Simulation summary

Ag₅CuSn₂ (Pm, #6), -1.2% axial strain in the [001] direction by PBE -> average DOS within approximately ±0.2 eV of the Fermi level 0.280 states/eV per atom, strain energy 0.605 meV per atom, applied uniaxial stress (σ > 0 for tension) -0.887 GPa
ordered Si₀.₅Sn₀.₅ (P6₃mc, #186), 2 GPa by HSEsol -> theoretical bandgap energy 0.76 eV
ordered ZrS₁.₅Se₀.₅ (P3m1, #156) by B3LYP -> theoretical smallest valence-to-conduction band gap at the same k-point 2.243 eV
ordered Mg₁.₅Zn₀.₅SiO₄ (Pmc2₁, #26) by SevenNet-l3i5 (machine-learned potential) -> lowest zone-centre optic mode frequency (negative when imaginary) 55.98 1/cm
Mn2CoNiP2 (P21/m), +3% shear strain between [001] and [010] by PBEsol -> nearest-neighbor distance averaged over all atoms 2.218 Å, minimum distance from Ni to its nearest neighbors 2.171 Å, first-shell Ni bond distance (max.) 2.734 Å
iron dichloride (FeCl₂), 2D sheet by AM05 -> net magnetic moment μ 1.33 μ_B/atom
B1 zirconium(III) nitride by WC -> average DOS within approximately ±0.2 eV of the Fermi level 0.337 states/eV per atom, avg. Fermi velocity v_F 10.12 10⁵ m/s
2H-gold by r²SCAN (remark: doubtful) -> V/N 17.6 Å3/atom [measured: volume 17.77 Å³/atom (diffraction)]
ordered MgSnS₀.₅Te₁.₅ (Pmmm, #47) by PET-MAD-S 1.6 (machine-learned potential) -> bulk modulus 47 GPa
Ta₆WSi₇ (C2/m, #12) by r²SCAN -> V/N 15.9 Å3/atom
Sr2Mg3As2O2 (I4/mmm) by HSE06 -> theoretical bandgap energy 1.97 eV
ScSbSe₂Te (R3m, #160) by PBE+D3(BJ) -> bulk modulus 41 GPa
tetragonal SnTiO₃ by PBEsol+U (remark: doubtful) -> electron effective mass m* 1.10 mₑ
rutile-type tantalum(IV) oxide, 9 GPa by PBEsol -> theoretical bandgap energy 0.00 eV [measured: TaO2 (P42/mnm): band gap 0.3 eV (film, spectroscopic ellipsometry)]
indium mononitride (InN), -4.5% biaxial strain parallel to (101̄0), zero out-of-plane strain by PBE+D3(BJ) -> strain energy 64.36 meV per atom, average of the two in-plane principal stresses (tension taken as positive) -15.66 GPa
Ge₂Bi₂STe₄ (Cm, #8) by WC (remark: doubtful: the gap is so narrow that the bands may be inverted) -> electron effective mass m* 0.11 mₑ
AlSb (F-43m), at 4.5 GPa by LDA (remark: without LO-TO splitting) -> top zone-centre optical mode 348 1/cm [measured: AlSb (F-43m) at ambient pressure: highest zone-centre phonon 319 cm⁻¹ (infrared reststrahlen reflectivity)]
Mg₂CdZn₃O₆ (R3, #146) by HSE03 -> theoretical bandgap energy 2.71 eV
Cu₇Al₂Ga₂ (P6̄m2, #187) by PBE+D3(BJ) -> average DOS within approximately ±0.4 eV of the Fermi level 0.225 states/eV per atom
TaWN2 (Imm2), +0.5% biaxial strain in the (001) plane by LDA -> average DOS within approximately ±0.2 eV of the Fermi level 0.355 states/eV per atom, avg. Fermi velocity v_F 5.367 10⁵ m/s
Ba₄ScSbTa₂O₁₂ (P4/mmm, #123), +2% axial strain in the [110] direction by vdW-DF-cx -> average DOS within approximately ±0.4 eV of the Fermi level 0.121 states/eV per atom
ScPb₂NbO₆ (Amm2, #38), +1% (100) biaxial strain by PET-OMAD-S (machine-learned potential) -> V/N 13.9 Å3/atom
AgInAu₂Sn (P3m1, #156), 4 GPa by PBE -> average DOS within approximately ±0.2 eV of the Fermi level 0.320 states/eV per atom
ordered In₀.₂Ga₀.₄Al₀.₄As (Cm, #8), +2% axial strain in the [010] direction by LDA -> hole conductivity effective mass (directional harmonic mean) 0.066 mₑ